DFT results

[GGA-PBEsol] B3 MgSe, (111)-plane biaxial strain: +1.5%: volume per atom = 26.6 A^3/atom
[optB88-vdW] B1 InN, (110)-plane biaxial strain: -0.8%: volume per atom = 13.1 A^3/atom [measured: unstrained InN (P63mc): volume 15.39 Å³/atom (diffraction)]
[rVV10] SrMgPd₂Ga (No. 119): density of states within about 0.2 eV of the Fermi energy = 0.475 states/eV per atom
[r²SCAN] Cs₆OTe₂ (No. 164): ΔHf = -1.24 eV per atom
[r²SCAN] ReB (No. 62): lowest zone-centre optic mode frequency (negative when imaginary) = 87.67 cm-1
[GGA-PBEsol] CsRb2LiF4 (Imm2): volume per atom = 19.9 A^3/atom
[GGA-PBEsol] In₇P₂Sb₅ (No. 160) (remark: metallic, and in good metals electrons carry most of the heat; the lattice part leaves out scattering by electrons, so may be too high): lowest zone-centre optic mode frequency (negative when imaginary) = 20.96 cm-1, isotropic average of the lattice thermal conductivity tensor at 300 K = 7.118 W/m-K, lattice thermal conductivity perpendicular to the c axis at 300 K = 7.599 W/m-K, c-axis phonon thermal conductivity κph at T = 300 K = 6.156 W/m-K, average lattice thermal conductivity of the isotopically pure crystal at 300 K = 7.146 W/m-K
[PET-OMat-S (machine-learned potential)] wurtzite ZnS (No. 186), strained +2.25% in shear between [0001] and [11̄00]: strain energy = 0.956 meV atom⁻¹, shear stress component = 0.678 GPa